Computed values

Formula; Space group; System; observed; Method; Result
1T-VTe2; P-3m1; +0.5% uniaxial strain along [0001]; -; TM; computed band gap 0.00 eV
La₄ScSbSe₂; P2/m, No. 10; at the lattice parameters of La₄BiSbSe₂; -; LDA; computed band gap 0.00 eV
Sr₂In₆Si (strontium indium silicide); P-3m1, No. 164; -; -; r²SCAN; "elastic constant C33 70.28 GPa; elastic constant C44 20.51 GPa; Poisson's ratio (Hill average) 0.299; longitudinal speed of sound in a polycrystal 3.373 km/s; transverse speed of sound in a polycrystal 1.806 km/s; elastic Debye temperature 199.7 K"
Ru₂NiSnSi₂ (ruthenium nickel tin silicide); P4/mmm, No. 123; -; -; HSE; density of states within about 0.2 eV of the Fermi level 0.241 states/eV per atom
AlBN₂; P3m1, No. 156; -; -; rMS-RPBEl; hole mass (harmonic mean over directions) 0.774 m_e
CuV₂O₆ (copper vanadium oxide); P-1, No. 2; under biaxial strain of -0.8% in the (001) plane; -; HSE; volume 13.0 Å³ per atom
brookite TiO₂; Pbca, No. 61; +1.5% (001) biaxial strain, out-of-plane dimension fixed; -; CHGNet 0.3.0 (machine-learned potential); "energy relative to the unstrained cell 5.632 meV/atom; mean in-plane stress, positive in tension 5.509 GPa"
S; I4/mmm; -; S (Fddd): volume = 25.52 Å³/atom (diffraction); r2SCAN+D4; volume 22.3 Å³ per atom
BaLaO₆I; P312, No. 149; -; -; TASK; hole mass (harmonic mean over directions) 1.481 m_e
CsGaCdCl₆ (cesium gallium cadmium chloride); P312, No. 149; -; -; GW (G0W0@r2SCAN); computed smallest direct gap 6.521 eV
C₂H₆Cd; P2₁/c, No. 14; pressure: 4 GPa; C2H6Cd (P21/c) at ambient pressure: volume = 11.16 Å³/atom (150 K, diffraction); HSE06+D3(BJ); volume 8.2 Å³ per atom
NbInF₃ (niobium indium fluoride); Pm-3m, No. 221; -; -; LDA; volume 14.8 Å³ per atom
CsUAuTe3; Cmcm; -; -; GGA-PBEsol; "density of states within about 0.4 eV of the Fermi level 1.059 states/eV per atom; spin polarisation near the Fermi level 98.96 %; largest spin moment on one atom 2.037 μB"
CuAu-type NiPt; -; -; Ni0.5Pt0.5 (alloy, Fm-3m): ordered moment = 0.28 μB (for Ni, magnetic diffuse neutron scattering); LDA; "density of states within about 0.2 eV of the Fermi level 1.859 states/eV per atom; mean Fermi velocity 2.898 10⁵ m/s; largest spin moment on one atom 0.000 μB; spin polarisation near the Fermi level -22.88 %"
Ga₃BN₃P; Cm, No. 8; pressure: 6 GPa; -; r²SCAN; "lattice constant a 11.79 Å; lattice constant b 3.158 Å; lattice constant c 5.541 Å; density 5.316 g/cm³; mean distance to the nearest neighbour 1.814 Å; shortest distance from P to its first shell of neighbours 1.920 Å"
Nb5Ni; P4/mmm; -; -; RPA@r2SCAN; energy of formation -0.03 eV per atom